Al3Sc9O2 (P-3m1), [11-20] axis strained uniaxially by -3.6% by DFT (PBEsol) -> volume 17.5 Å³/atom
NiB4 (R-3m), biaxially strained by +1.6% in the (0001) plane by DFT-LDA -> volume 7.2 Å³/atom
zinc-blende BeS (F-43m) by SevenNet-l3i5 (machine-learned potential) -> volume 14.5 Å³/atom
SnZnY (P6_3/mmc), biaxially strained by +1% in the (0001) plane by r2SCAN meta-GGA -> volume 22.7 Å³/atom
PdRhLa2B2N2 (P-4m2) by TM -> volume 14.0 Å³/atom
Mn2LaSiN (Cmcm) by DFT (PBEsol) -> volume 14.4 Å³/atom
InPbCsCl6 (P312) by MACE-MPA-0 (machine-learned potential) -> volume 39.7 Å³/atom
AlPbZnZr (Pmmm), biaxially strained by -1.6% in the (001) plane by GAM -> volume 19.5 Å³/atom
CuCo3Zr8 (C222) by DFT (PBEsol) -> volume 17.7 Å³/atom
Mg2Zn5S7 (R3m) by DFT (PBEsol) -> volume 20.1 Å³/atom
AgLi2AsSeS3 (Cm), biaxially strained by -2.4% in the (100) plane by r2SCAN meta-GGA -> volume 20.9 Å³/atom
In3ScN4 (P-43m) by SCAN -> volume 15.3 Å³/atom
GeH2ClI (Pna2_1), at 4 gigapascals by HSE06+D3 -> volume 19.0 Å³/atom
SOI2 (P2_1/m) by MACE-MPA-0+D3(BJ) (machine-learned potential) (remark: doubtful: it relaxed to a cell whose proportions differ from the given one's by over 8%) -> volume 32.2 Å³/atom
Zn3CdTe4 (P-4m2) by Stillinger-Weber (force field) -> volume 29.7 Å³/atom
Rh4La3Ge4 (Immm) by DFT (PBEsol) -> volume 19.9 Å³/atom
TiSn3S6Se2 (C2), at 1 GPa by PET-OMat-S (machine-learned potential) -> volume 23.7 Å³/atom
Cr2Nb3 (I4/mmm) by SevenNet-l3i5 (machine-learned potential) -> volume 15.7 Å³/atom
Gd3Ni2Au (Pnma) by PBE+U -> volume 22.2 Å³/atom
InPd7 (I4/mmm) by OFR2 -> volume 15.1 Å³/atom
Mg2Ge2NSb3 (C2) by HSE06 hybrid DFT -> volume 24.5 Å³/atom
AlGa5B2N8 (P3m1), at 12 gigapascals by DFT (PBEsol) -> volume 9.4 Å³/atom
CuS (P3m1) by SevenNet-0 (machine-learned potential) -> volume 17.6 Å³/atom [measured: CuS (P63/mmc): volume 16.97 Å³/atom (diffraction)]
MgCuO2 (Cmme) by DFT (PBEsol) -> volume 9.4 Å³/atom